Ti2MnCo in P4/mmm
functional: r2SCAN
Fermi velocity averaged over the Fermi surface: 3.885 10⁵ m/s
maximum spin magnetic moment on a single atom: 1.030 μB

rhombohedral ClHLi$_2$ in R$\bar{3}$m
functional: PBEsol
C$_{13}$: 11.37 GPa
C$_{33}$: 65.73 GPa
C$_{44}$: 22.75 GPa

anatase-type ZrO2 in I41/amd
functional: PW91
calculated E$_g$ (direct): 4.096 eV
experimental value: ZrO2 (monoclinic, P21/c): smallest direct gap 5.3 eV (electron energy loss spectroscopy)

pyrite-type TiO2 in Pa-3
functional: PBE
reciprocal of the direction-averaged inverse hole effective mass: 0.774 m₀
experimental value: TiO2 (anatase, I41/amd): hole mass 0.8 m_e

hexagonal AgNi in P$\bar{6}$m2, (11$\bar{2}$0)-oriented surface, 5.4 Å thin film
functional: LDA
WF: 4.74 eV

WMoS2Se2 in P3m1, neutral W-on-Se antisite (next to 3 Mo), 24-atom cell
functional: HSE03
calculated occupied-unoccupied gap: 0.338 eV
total spin magnetic moment of the cell: 2 μB
maximum spin magnetic moment on a single atom: 1.712 μB

monoclinic AgCu in C2/m, (001)-oriented surface, 12.9 Å thin film
functional: r2SCAN
mean NN distance: 2.572 Å
film thickness measured between the outermost atomic centers: 11.32 Å
shortest interatomic distance d$_{min}$: 2.473 Å

kyawthuite (BiO$_4$Sb), neutral bismuth on the antimony site (BiSb), 36-atom supercell, elemental reference states
functional: r2SCAN
formation energy: 2.82 eV

InGaAlAs3 in Cm, (010) surface, 8.2 Å film
functional: PBEsol
ionization potential: 5.11 eV

monoclinic Cd$_2$HgMg$_2$Se$_4$Te in C2
functional: PBEsol
average volume per atom: 28.7 Å³/atom

monoclinic GeHfN$_4$Si in Cc
functional: PET-OMAD-S (machine-learned potential)
elastic Debye temperature θ$_D$: 494.2 K

rhombohedral As$_2$GaIn$_4$Sb$_3$ in R3m
functional: PBE
remark: without LO-TO splitting
highest phonon wavenumber at q = 0 (without LO–TO splitting): 204 cm⁻¹

As$_2$BaCu$_2$, (101) slab, about 8 Å thick, orientation given in the ordered crystal's axes, with antimony in place of the outermost arsenic
functional: PBEsol
mean NN distance: 2.606 Å
vertical height h between the lowest and highest atoms: 7.358 Å
first-neighbor distance from a substitutional site to the film's host atoms: 2.530 Å

Ga3As2Sb in C2, (100) surface, 18.5 Å film
functional: HSE06@PBE
calculated energy gap: 1.21 eV

wurtzite CdS in P63mc, (10-10) surface, 10.7 Å film
functional: PBE0@PBE
electron affinity (EA): 3.88 eV
experimental value: CdS (P63mc): electron affinity 4.5 eV

CuAu-ordered GaInP$_2$
functional: PBE
elastic Debye temperature θ$_D$: 346.5 K